Compound	Symmetry	Case	Functional	Remark	Result	experimental value
mullite-type Al4Bi2O9	-	-	r²SCAN, of the electrons alone, at long wavelengths	-	optical anisotropy Δn 0.082; refractive index n 1.988	-
monoclinic TaZrCaNaO6	P21	pair: Ta Zr	a learned potential	-	lowest two-atom swap energy from a machine-learned potential (MLIP-relaxed cells, no DFT relaxation) 0.34 eV; machine-learned potential energy difference, lowest competing ordering minus the given structure, in cells relaxed by that potential and not by DFT (smallest cells, or any size if clearly below that structure) 9 meV/atom	-
monoclinic Y2La4O9(001) surface	C2/m	-	DFT (r2SCAN)	about 0.4 eV less on a face of like energy	semi-local DFT electron affinity (EA) 1.38 eV; ionisation potential from a semi-local functional 5.72 eV	-
triclinic Ta2Ti2Sc9C11(-122) surface	P-1	-	DFT (r2SCAN)	-	surface formation energy 1.53 J m⁻²	-
B33 nitinol	-	-	DFT (r2SCAN)	-	V/N 13.5 Å3/atom	TiNi (P21/m): volume = 13.69 Å³/atom (diffraction)
trigonal Cr4Si2O9F2	P321	-	r²SCAN+U+rVV10	-	modulus of elasticity in shear 50 GPa; Young's modulus 120 GPa	-
orthorhombic Zn3Rb2Se4	Ibam	-	hybrid DFT (HSE06)	-	calculated lowest direct bandgap 3.05 eV; ρ_calc 4.54 g/cc; energy above the convex hull of competing phases -18 meV/atom	-
orthorhombic Nb2CaO4	Pnma	-	DFT (r2SCAN)	-	ρ_calc 6.02 g/cc; energy above the convex hull of competing phases 217 meV/atom; cohesive energy 6.47 eV per atom	-
KBaHfWO6	F-43m	(211) surface	DFT (r2SCAN)	-	surface formation energy 1.42 J m⁻²	-
orthorhombic AlFe2B2	Pbam	-	DFT (r2SCAN)	-	E_form -0.32 eV per atom	-
tetragonal Sn3ScCa4	I4/mcm	-	DFT (r2SCAN)	-	net magnetization 0.00 Bohr magnetons per atom	-
hexagonal Cd3Ti(10-10) surface	P-6m2	-	r²SCAN+rVV10	-	surface formation energy 1.04 J m⁻²	-
antiperovskite SnSr3O(100) surface	-	-	r²SCAN+rVV10	-	surface formation energy 0.98 J m⁻²	-
orthorhombic lithium strontium orthosilicate	Ama2	-	r²SCAN+U ΔSCF, scaled to measurement	-	estimated energy of the first Ce³⁺ 4f–5d absorption band 3.50 eV	-
orthorhombic Al2NiTb	Cmcm	-	DFT (r2SCAN)	-	modulus of elasticity in shear 62 GPa; Young's modulus 153 GPa	-
Hf2Ni	I4/mcm	(312) surface, no spin	DFT (r2SCAN)	-	WF 3.92 eV	-